DFT results

formula & space group & system & theory & remark & result & measured \\
\hline
MnSn$_{4}$Te$_{2}$Se$_{3}$ & Cm & - & r²SCAN & - & highest spin moment of any atom 4.433 μB; ΔH$_{mix}$ relative to MnSn$_{4}$Te$_{5}$ (I4) and MnSn$_{4}$Se$_{5}$ (I4) 19.97 meV per atom & - \\
alpha-Cu3V2O8 & P-1 & C substituting for O (site 2 of 4), 1 in 16 & HSE & doubtful & computed widest band gap in the vicinity of the Fermi level 1.659 eV & undoped Cu3V2O8 (P-1): band gap = 2.18 eV (powder, diffuse reflectance) \\